r2SCAN run on Hf4CN3 (space group Pm-3m, no. 221) finished: density of states within about 0.2 eV of the Fermi level = 0.248 states/eV per atom, shear modulus (Hill average) = 185.8 GPa, Young's modulus (Hill average) = 457.4 GPa, elastic constant C11 = 597.3 GPa, elastic constant C12 = 126.5 GPa, elastic constant C44 = 158.5 GPa
LDA run on rock-salt SnTe (space group Fm-3m) finished: volume = 30.5 Å³ per atom [experiment: volume 31.11 Å³/atom (diffraction)]
r2SCAN run on CuRbSe (space group F-43m, no. 216) finished: lowest optical phonon at the zone centre (negative if imaginary) = -69.49 cm⁻¹
PET-MAD-S 1.6 (machine-learned potential) run on HfZr3CN3 (space group R3m), +1.2% biaxial strain in the (0001) plane finished: volume = 12.5 Å³ per atom
PBE0 run on TiHfSrBaO6 (space group Pmmm, no. 47) finished: theoretical smallest direct gap = 4.664 eV
PET-MAD-S 1.6 (machine-learned potential) run on Hf2Ba2P3I3 (space group P-6m2, no. 187) finished: lowest optical phonon at the zone centre (negative if imaginary) = -62.66 cm⁻¹
MACE-MPA-0 (machine-learned potential) run on Ni4GeSi3 (space group Pm, no. 6), (001) biaxial strain, ε = -3% finished: volume = 12.1 Å³ per atom
PBEsol run on TlNaF2 (space group R-3m), on the lattice of KNaF2 finished: theoretical smallest direct gap = 2.838 eV
LDA run on osbornite (TiN), (110) biaxial strain, ε = +3% finished: density = 5.413 g/cm³, mean distance to the nearest neighbour = 2.102 Å, shortest distance from N to its first shell of neighbours = 2.102 Å, longest distance from N to its first shell of neighbours = 2.151 Å, strain normal to the (110) plane = -1.770 % [experiment: unstrained TiN (NaCl type, Fm-3m): density 5.44 g/cm³]
GFN1-xTB (tight binding) run on SnSi4C5 (space group I-4m2, no. 119), under +1.8% shear between [100] and [001] finished: hole mass (harmonic mean over directions) = 0.800 m_e, energy relative to the unstrained cell = 1.673 meV/atom, shear stress = 2.556 GPa
HSE06 run on GeSSe, sheet, +2% biaxial strain in its plane (remark: doubtful: it includes the strain energy of another functional's geometry) finished: energy relative to the unstrained cell = 18.02 meV/atom
PBE+U run on Gd2VB2 (space group Pnma) finished: energy of formation = 0.16 eV per atom
r2SCAN run on In2AlSb3 (space group P-3m1) finished: density of states within about 0.2 eV of the Fermi level = 0.538 states/eV per atom
PBE run on TiZrBa2O6 (space group Pmm2, no. 25) (remark: doubtful) finished: lattice constant c = 4.218 Å
r2SCAN run on NaCuH2S2 (space group Pccm), -1% biaxial strain in the (010) plane (remark: doubtful) finished: hole mass (harmonic mean over directions) = 1.518 m_e
MACE-MPA-0 (machine-learned potential) run on NbSiO4 (space group I41md) finished: elastic constant C11 = 355.7 GPa, elastic constant C12 = 105.9 GPa, elastic constant C13 = 170.0 GPa, elastic constant C33 = 509.0 GPa, elastic constant C44 = -88.61 GPa
LDA run on W2SeTe3 (space group P3m1, no. 156), under 4.5 GPa pressure finished: lowest optical phonon at the zone centre (negative if imaginary) = 38.21 cm⁻¹
PBEsol run on MgFeTe2 (space group P3m1) finished: volume = 29.6 Å³ per atom
LDA run on GaB2N2P (space group P3m1, no. 156), under 15 GPa pressure (remark: without LO-TO splitting) finished: top optical phonon = 1164 cm⁻¹
PET-OMat-S+D3(BJ) (machine-learned potential) run on IrSbTe (space group Pca21, no. 29) (remark: without LO-TO splitting) finished: top optical phonon = 213 cm⁻¹
PBEsol run on InKSe2 (space group I-42d, no. 122) finished: theoretical smallest direct gap = 1.272 eV [experiment: InKSe2 (C2/c): optical gap 2.71 eV (at an unstated temperature, from a Tauc plot of absorption, on a film)]
revPBE+D3(BJ) run on AlB3P4 (space group Imm2, no. 44) finished: volume = 15.6 Å³ per atom
PBEsol run on NbVO4 (space group Cmmm, no. 65), (010) biaxial strain, ε = +1% finished: density of states within about 0.2 eV of the Fermi level = 0.583 states/eV per atom, spin polarisation near the Fermi level = 83.74 %, largest spin moment on one atom = 1.229 μB, energy relative to the unstrained cell = 3.613 meV/atom, mean in-plane stress, positive in tension = 5.302 GPa
SevenNet-0 (machine-learned potential) run on Zn2MgO3 (space group Pmm2, no. 25) finished: energy of formation = -1.86 eV per atom
LAK run on WNbO4 (space group Cmmm, no. 65) (remark: doubtful: it includes the strain energy of another functional's geometry) finished: energy of formation = -2.40 eV per atom
r2SCAN run on TiGeN2O (space group Cc, no. 9) finished: volume = 15.4 Å³ per atom
PBEsol run on TaScO4 (space group P21, no. 4) finished: shortest distance from Ta to its first shell of neighbours = 1.952 Å, longest distance from Ta to its first shell of neighbours = 2.146 Å
PBEsol run on CrMo7N8 (space group Pmm2, no. 25), (001) biaxial strain, ε = -1.2% finished: volume = 9.4 Å³ per atom
PBEsol run on Al2InScN4 (space group I-4, no. 82) finished: theoretical band gap = 2.53 eV
PBE run on GeSi3C4 (space group Cm, no. 8) finished: hole mass (harmonic mean over directions) = 0.659 m_e
PBEsol run on WMoS4, nanosheet finished: mean distance to the nearest neighbour = 2.393 Å, height between the outermost atoms = 3.124 Å, lattice constant a = 3.144 Å, lattice constant b = 5.446 Å, mean distance from the W site to its 6 nearest neighbours = 2.395 Å
PBEsol run on Zn2SO (space group Cm, no. 8), under +3% shear between [001] and [100] finished: hole mass (harmonic mean over directions) = 0.428 m_e, energy relative to the unstrained cell = 1.345 meV/atom, shear stress = 0.947 GPa